DFT results

Task: estimate the HSE result for the (100) surface of AgGaS2 (space group Pmn21) (3.9 Å film).
Answer: ionization potential (IP) 6.4 eV

Q: What does EV93 give for the (1 0 0) face of tetragonal ZrTiO4 (space group P-421m, tetragonal) (7.1 Å thick film)?
A: The ionization potential (IP) is 7.0 eV.

Task: estimate the HISS result for the (010) surface of In4GaAs4Sb (space group Cm) (4.3 Å film).
Answer: ionization potential (IP) 5.7 eV

Task: estimate the r²SCAN-L result for the (11-20) surface of KIrS2 (space group R3m) (9.2 Å film).
Answer: ionization potential (IP) 3.4 eV

Task: estimate the HSE result for Te substituting for Se in a sheet of HfSe2 (1 in 32).
Answer: ionization potential (IP) 6.1 eV

Task: estimate the rVV10 result for an atomically thin sheet of rhombohedral AlPSe3 (space group R3, rhombohedral) (2 ML) (remark: doubtful).
Answer: ionization potential (IP) 4.6 eV

Task: estimate the r²SCAN result for the (0 1 0) face of monoclinic Cu2HfS3 (space group P21/m, monoclinic) (9.1 Å thick film).
Answer: ionization potential (IP) 5.2 eV

Task: estimate the GGA-PBEsol result for the (1 0 0) face of tetragonal In4AlPAs4 (space group I-4m2, tetragonal) (8.4 Å thick film).
Answer: ionization potential (IP) 5.0 eV

Q: What does SG4 give for the (0 1 0) face of orthorhombic K2Ag2GeSe4 (space group Fddd, orthorhombic) (13.7 Å thick film)?
A: The ionization potential (IP) is 4.9 eV.

In experiments on SnSe (orthorhombic (GeS-type, Pnma)), the ionisation energy is 4.92 eV ((100) face, XPS secondary cut-off).
Q: What does mBEEF give for the (1 1 0) face of tetragonal SnSe (space group I4/mmm, tetragonal) (9.1 Å thick film)?
A: The ionization potential (IP) is 4.7 eV.

Q: What does r²SCAN+D3(BJ) give for the (0 1 0) face of monoclinic MgY2HfO6 (space group P21/c, monoclinic) (8.5 Å thick film)?
A: The ionization potential (IP) is 6.0 eV.

Task: estimate the HISS result for a sheet of Sn3S5Se (remark: doubtful).
Answer: ionization potential (IP) 7.5 eV

Q: What does WC give for the (0 0 1) face of monoclinic Ba2SnTe3 (space group C2/c, monoclinic) (18.1 Å thick film)?
A: The ionization potential (IP) is 3.8 eV.

Task: estimate the r²SCAN+rVV10 result for a sheet of FeMoO4Cl (space group P4/nmm) (2 layers) (remark: not the ground state).
Answer: ionization potential (IP) 8.4 eV

Task: estimate the HSE result for the (1 1 0) face of orthorhombic Sr2ZnPAs (space group Cmc21, orthorhombic) (16.3 Å thick film).
Answer: ionization potential (IP) 3.0 eV

Q: What does r²SCAN give for the (0 0 1) face of monoclinic Ba2MgO3 (space group C2/c, monoclinic) (6.2 Å thick film)?
A: The ionization potential (IP) is 4.2 eV.

Task: estimate the HSE06+D3(BJ) result for the (11-20) face of rhombohedral InGaZnO4 (space group R3m, rhombohedral) (6.6 Å thick film).
Answer: ionization potential (IP) 7.3 eV

Task: estimate the r²SCAN result for the (100) surface of CdHgZn3Se5 (space group Imm2) (6.2 Å film).
Answer: ionization potential (IP) 5.5 eV

Q: What does HSE give for the (100) surface of Cu2AlBS4 (space group I-4) (5.1 Å film) (remark: doubtful: the cells may differ in a second way, such as a distortion that only some of them made, so their differences needn't come from the stated change)?
A: The ionization potential (IP) is 6.0 eV.

Task: estimate the r²SCAN+D3(BJ) result for the (1 0 0) face of triclinic Li5CuO4 (space group P-1, triclinic) (6.6 Å thick film).
Answer: ionization potential (IP) 4.4 eV

Task: estimate the r²SCAN result for the (1 1 0) face of tetragonal InGaSb2 (space group I-42d, tetragonal) (8.9 Å thick film).
Answer: ionization potential (IP) 4.8 eV

Task: estimate the PBEsol+U result for the (0 0 1) face of scheelite-type ScVO4 (13.2 Å thick film).
Answer: ionization potential (IP) 7.7 eV

Q: What does GGA-PBEsol give for the (11-20) face of trigonal Ga3AlPAs3 (space group P3m1, trigonal) (7.9 Å thick film)?
A: The ionization potential (IP) is 5.4 eV.

Q: What does WC give for the (1 0 1) face of tetragonal Ca3Al2O6 (space group I4/mmm, tetragonal) (7.2 Å thick film)?
A: The ionization potential (IP) is 5.0 eV.

Task: estimate the vdW-DF-C09 result for the (101) surface of ReCr2O6 (space group P42/mnm) (8.0 Å film).
Answer: ionization potential (IP) 4.3 eV

Q: What does HSE give for the (1 0 0) face of orthorhombic Na2UO4 (space group Pbam, orthorhombic) (5.7 Å thick film)?
A: The ionization potential (IP) is 6.4 eV.

Task: estimate the GGA-PBEsol result for the (11-20) face of trigonal NaNiO6I (space group P312, trigonal) (7.4 Å thick film).
Answer: ionization potential (IP) 6.6 eV

Task: estimate the HSE result for a (010)-oriented slab of Sr2Zn3O5 (~8 Å thick, indexed on the ordered crystal's axes, outermost Zn replaced by Hg).
Answer: ionization potential (IP) 5.1 eV

Q: What does GGA-PBEsol give for the (0 1 0) face of monoclinic KCNSe (space group P21/c, monoclinic) (11.2 Å thick film)?
A: The ionization potential (IP) is 5.4 eV.

Task: estimate the GGA-PBEsol result for the (1 0 0) face of monoclinic Rb2HOBr (space group P21/m, monoclinic) (13.1 Å thick film).
Answer: ionization potential (IP) 4.2 eV

Q: What does HSE12 give for a (100)-oriented slab of Rb2NiSb2 (thickness t ≈ 7 Å (ordered-cell indices))?
A: The ionization potential (IP) is 3.1 eV.

Task: estimate the r²SCAN+rVV10 result for the (11-20) surface of NaMgCuF6 (space group P312) (7.7 Å film) (remark: doubtful: the run may have ended in a false, metastable or unconverged electronic or spin state).
Answer: ionization potential (IP) 8.7 eV